Calculated properties

HSE03 gives KIn5S8 in C2/m, no. 12 a theoretical maximum bandgap in the neighbourhood of the Fermi energy of 2.222 eV and a theoretical E_gap (HOMO-LUMO) of 2.222 eV.

B1WC gives sodium tetraiodoaluminate in I-4, no. 82 a theoretical maximum bandgap in the neighbourhood of the Fermi energy of 4.871 eV and a theoretical E_gap (HOMO-LUMO) of 4.871 eV.

HISS gives a neutral Sr vacancy (Vac_Sr) in SrVP2O8 in C2/m, no. 12 (48-atom cell) (remark: doubtful) a theoretical maximum bandgap in the neighbourhood of the Fermi energy of 2.107 eV.

HSEsol gives a two-dimensional crystal of Hf3Zr2Se10 a theoretical maximum bandgap in the neighbourhood of the Fermi energy of 1.017 eV and a theoretical E_gap (HOMO-LUMO) of 1.017 eV.

HSE06 predicts that Al replacing Zn (Al_Zn) in Gd2ZnO4 in C2/m, no. 12 (1 in 4) (remark: doubtful: the cell isn't fully relaxed) has a theoretical maximum bandgap in the neighbourhood of the Fermi energy of 2.037 eV, a theoretical E_gap (HOMO-LUMO) of 1.206 eV, a total magnetization of the cell of 55 μ_B and a maximum atom-resolved spin moment of 6.934 μ_B.

r²SCANh predicts that K2AgAs in Cmcm has a theoretical maximum bandgap in the neighbourhood of the Fermi energy of 1.924 eV and a theoretical E_gap (HOMO-LUMO) of 1.924 eV.

r2SCAN predicts that H substituting for O (site 2 of 5) in SiO2 in Cmc21 (1 in 16) has a theoretical maximum bandgap in the neighbourhood of the Fermi energy of 3.803 eV and a theoretical E_gap (HOMO-LUMO) of 1.661 eV. Experiment gives undoped SiO2 (phase not stated) a band gap of 8.8 eV.

BLYP predicts that Mg2C in Fm-3m has a theoretical maximum bandgap in the neighbourhood of the Fermi energy of 1.058 eV and a theoretical E_gap (HOMO-LUMO) of 1.058 eV.

DD-RSH-CAM gives a neutral Si vacancy (V_Si) (site 5 of 5) in GeSi5 in P-6m2, no. 187 (48-atom cell) (remark: doubtful: the cell, or its vacuum, may be too small for this result) a theoretical maximum bandgap in the neighbourhood of the Fermi energy of 0.673 eV and a theoretical E_gap (HOMO-LUMO) of 0.673 eV.

r2SCAN predicts that InAl3As3Sb in Pm, no. 6 has a theoretical maximum bandgap in the neighbourhood of the Fermi energy of 1.162 eV and a theoretical E_gap (HOMO-LUMO) of 1.162 eV.

HSE06 predicts that Se replacing O (Se_O) (site 1 of 3) in high-pressure uranium trioxide (1 in 24) has a theoretical maximum bandgap in the neighbourhood of the Fermi energy of 2.198 eV and a theoretical E_gap (HOMO-LUMO) of 2.198 eV. As measured, undoped UO3 (phase not stated) has a band gap of 2.3 eV.

mBEEF gives Cu substituting for Ti in TiO2-II in Pbcn (1 in 8) a theoretical maximum bandgap in the neighbourhood of the Fermi energy of 1.977 eV and a theoretical E_gap (HOMO-LUMO) of 0.047 eV. Experimentally, TiO2 (Pbcn) has an optical gap of 3.18 eV (nanostructure, roughly, taken as an indirect gap, at an unstated temperature, by EELS and diffuse reflectance, on a nanocrystalline powder).

HSE06+D3(BJ) predicts that Rh replacing Si (Rh_Si) (site 2 of 2) in silicon diselenide in P21/c, no. 14 (1 in 8) has a theoretical maximum bandgap in the neighbourhood of the Fermi energy of 0.609 eV and a theoretical E_gap (HOMO-LUMO) of 0.000 eV. When undoped SiSe2 (phase not stated) is measured, the band gap is 2.4 eV.

MS1 predicts that Rh replacing Os (Rh_Os) in Li4OsH6 in R-3c, no. 167 (1 in 4) has a theoretical maximum bandgap in the neighbourhood of the Fermi energy of 2.308 eV and a theoretical E_gap (HOMO-LUMO) of 0.000 eV.

HSE06 gives a neutral O vacancy (V_O) in Ca2BiTaO6 in R-3, no. 148 (30-atom cell) (remark: doubtful: the cells may differ in a second way, such as a distortion that only some of them made, so their differences needn't come from the stated change) a theoretical maximum bandgap in the neighbourhood of the Fermi energy of 1.886 eV and a theoretical E_gap (HOMO-LUMO) of 1.886 eV.

HSE06 gives Bi replacing Cd (Bi_Cd) in CdCrF6 in R-3, no. 148 (1 in 4) (remark: doubtful) a theoretical maximum bandgap in the neighbourhood of the Fermi energy of 1.683 eV.

r²SCAN+rVV10 gives Cr replacing Sb (Cr_Sb) (3-fold site) in stibnite antimony trisulfide in Pnma, no. 62 (1 in 16) a theoretical maximum bandgap in the neighbourhood of the Fermi energy of 1.175 eV and a theoretical E_gap (HOMO-LUMO) of 1.175 eV. As measured, undoped Sb2S3 (Pnma) has a band gap of 1.68 eV.

r²SCAN50 gives In6GaPAs6 in Imm2, no. 44 a theoretical maximum bandgap in the neighbourhood of the Fermi energy of 2.568 eV and a theoretical E_gap (HOMO-LUMO) of 2.568 eV.

PBEsol predicts that Sb replacing Si (Sb_Si) in wurtzite-kesterite Ag2ZnSiS4 (1 in 4) has a theoretical maximum bandgap in the neighbourhood of the Fermi energy of 0.874 eV and a theoretical E_gap (HOMO-LUMO) of 0.000 eV. Experimentally, undoped Ag2ZnSiS4 (monoclinic, Pc) has a band gap of 3.28 eV (direct).

PBEsol gives Mg3CrN4 in Pmn21, no. 31 a theoretical maximum bandgap in the neighbourhood of the Fermi energy of 1.751 eV and a theoretical E_gap (HOMO-LUMO) of 1.751 eV.

DD-RSH-CAM gives Ti substituting for Ca in Ca4Al6O13 in I-43m (1 in 8) (remark: doubtful) a theoretical maximum bandgap in the neighbourhood of the Fermi energy of 4.072 eV.

RS-DDH predicts that Na replacing Ba (Na_Ba) in barium carbonate in Ama2, no. 40 (1 in 6) has a theoretical maximum bandgap in the neighbourhood of the Fermi energy of 6.507 eV, a total magnetization of the cell of 1 μ_B and a maximum atom-resolved spin moment of 0.133 μ_B.

r2SCAN predicts that Fe replacing Mn (Fe_Mn) in potassium manganese chloride in P-1, no. 2 (1 in 6) has a theoretical maximum bandgap in the neighbourhood of the Fermi energy of 1.510 eV and a theoretical E_gap (HOMO-LUMO) of 1.269 eV.

OFR2 gives Zr replacing Ga (Zr_Ga) in hexagonal gallium telluride (1 in 16) a theoretical maximum bandgap in the neighbourhood of the Fermi energy of 0.347 eV and a theoretical E_gap (HOMO-LUMO) of 0.000 eV. Experimentally, GaTe (P63/mmc) has a smallest direct gap of 1.45 eV (film, optical transmission).

HSE06 predicts that As replacing Al (As_Al) in zinc aluminate spinel (1 in 16) has a theoretical maximum bandgap in the neighbourhood of the Fermi energy of 4.006 eV and a theoretical E_gap (HOMO-LUMO) of 4.006 eV.

HSE06+D3 gives Cl replacing O (Cl_O) (1-fold site) in selenium dioxide in P212121, no. 19 (1 in 16) a theoretical maximum bandgap in the neighbourhood of the Fermi energy of 2.375 eV, a theoretical E_gap (HOMO-LUMO) of 2.375 eV, a total magnetization of the cell of 1 μ_B and a maximum atom-resolved spin moment of 0.404 μ_B.

HSE06 predicts that a neutral Al vacancy in Cs2NaAlF6 in Fm-3m (40-atom cell) has a theoretical maximum bandgap in the neighbourhood of the Fermi energy of 8.867 eV, a theoretical E_gap (HOMO-LUMO) of 0.179 eV, a total magnetization of the cell of 3 μ_B and a maximum atom-resolved spin moment of 0.418 μ_B.

HSE06 predicts that Bi replacing Cd (Bi_Cd) in CdZn4O5 in I-4m2, no. 119 (1 in 5) has a theoretical maximum bandgap in the neighbourhood of the Fermi energy of 2.016 eV and a theoretical E_gap (HOMO-LUMO) of 0.000 eV.

HSE06 predicts that Hg replacing Sb (Hg_Sb) in La2CuSbS5 in Ima2, no. 46 (1 in 4) has a theoretical maximum bandgap in the neighbourhood of the Fermi energy of 1.540 eV and a theoretical E_gap (HOMO-LUMO) of 0.000 eV. In experiments on undoped La2CuSbS5 (Ima2), the band gap is 2.06 eV.

PBEsol+D3 predicts that Cu2CdSiS2Se2 in C2, no. 5 has a theoretical maximum bandgap in the neighbourhood of the Fermi energy of 0.851 eV and a theoretical E_gap (HOMO-LUMO) of 0.851 eV.

HSE06 predicts that Cl replacing Te (Cl_Te) (site 3 of 4) in Cd5ZnTe6 in R3, no. 146 (1 in 12) (remark: doubtful) has a theoretical maximum bandgap in the neighbourhood of the Fermi energy of 1.302 eV.

HSE06 gives Ge replacing P (Ge_P) in CuIn3P2Te2 in P-4m2, no. 115 (1 in 8) a theoretical maximum bandgap in the neighbourhood of the Fermi energy of 0.735 eV and a theoretical E_gap (HOMO-LUMO) of 0.000 eV.